MACE-MPA-0 (machine-learned potential) run on FeCoPt [P63/mmc], at 3 GPa finished: volume = 12.9 Å³/atom
PET-OMAD-S (machine-learned potential) run on TiSiSe [P4/nmm] (remark: without LO-TO splitting) finished: highest zone-center phonon frequency = 405 cm-1
PBEsol run on AsFe3W2 [P6_3/mmc], on the lattice of W2Fe3P finished: density of states within about 0.4 eV of the Fermi level = 1.239 states/eV per atom, spin polarisation near the Fermi level = -24.09 %, largest spin moment on one atom = 0.653 μB, magnetocrystalline anisotropy (positive for an easy axis) = -0.167 meV/atom, magnetocrystalline anisotropy per volume (positive for an easy axis) = -2.296 MJ/m³, orbital moment of the most magnetic element = 0.038 μB
r2SCAN+SOC run on antiperovskite Co3FeN, -1.2% uniaxial strain along [110] finished: density of states within about 0.2 eV of the Fermi level = 0.593 states/eV per atom, largest spin moment on one atom = 3.225 μB, largest orbital moment on one atom, in size = 0.064 μB
HSE06 run on Ba2Fe2O5 [P4/mmm], spins up-up-down-down finished: largest spin moment on one atom = 3.825 μB; vs measured: BaFeO2.5 (monoclinic vacancy-ordered perovskite, P21/c): ordered moment 3.8 μB (for Fe, 300 K, neutron powder diffraction)
PBEsol+D3(BJ) run on dimagnesium carbide [Fm-3m] finished: hole mass (harmonic mean over directions) = 0.678 m_e
PBEsol run on Nb2PtSi2 [Immm] finished: elastic Debye temperature = 466.3 K
PBEsol run on BaP2V [P4/nmm] finished: formation energy = -0.80 eV/atom
HSE06 run on CdHg3S2Te3Zn [Pm], -1% biaxial strain in the (001) plane finished: calculated band gap = 0.00 eV
rev-vdW-DF2 run on zirconium molybdate [P-3m1], at 6 GPa finished: mean electron effective mass = 0.86 m_e
PBEsol run on Ca4O8SnW [P4/mmm] finished: reflectance at 589 nm = 10.53 %, refractive index at 589 nm = 1.902, extinction coefficient at 589 nm = 0.285, refractive index at 193 nm = 2.218, extinction coefficient at 193 nm = 0.974
r²SCAN run on F5Na [I4_1/amd], at 20 GPa finished: median energy of the optical transitions = 1.467 eV
r2SCAN+D3(BJ) run on S3SeTa8 [I4mm], at 6 GPa finished: density of states within about 0.4 eV of the Fermi level = 0.448 states/eV per atom
r²SCAN run on Cs4Pb4I3Cl9 [Pm], +1% biaxial strain in the (100) plane finished: mean electron effective mass = 0.89 m_e
PBEsol run on CuMoNi2 [I4/mmm] finished: volume = 11.8 Å³/atom
PBEsol run on HfPd8 [I4/mmm] finished: density of states within about 0.2 eV of the Fermi level = 0.946 states/eV per atom
PBEsol run on CN2Ta3W [Imm2] (remark: doubtful: two programs disagree under PBEsol) finished: extinction coefficient at 589 nm = 3.636, extinction coefficient at 193 nm = 2.178
PBEsol run on CRuTa2 [P6_3/mmc], at 15 GPa finished: density of states within about 0.2 eV of the Fermi level = 0.519 states/eV per atom
PBEsol+D3(BJ) run on CuFSeSr [P4/nmm], +1.5% biaxial strain in the (001) plane finished: calculated band gap = 1.46 eV; vs measured: CuFSeSr (P4/nmm): band gap 2.8 eV (film, UV-vis-NIR optical transmission)
PBEsol run on AgAuIn4La2 [Amm2] (remark: without LO-TO splitting) finished: highest zone-center phonon frequency = 162 cm-1
PBEsol run on Ga2Ni9Zn [P4/mmm] finished: net magnetic moment = 0.23 μB/atom
vdW-DF run on C2Hf3Zr [Pm] finished: calculated band gap = 0.00 eV
revTPSS run on HfLa3N2 [I4/mmm] finished: density of states within about 0.2 eV of the Fermi level = 0.894 states/eV per atom
EAM (force field) run on CoNi3 [P4/nmm] finished: volume = 11.0 Å³/atom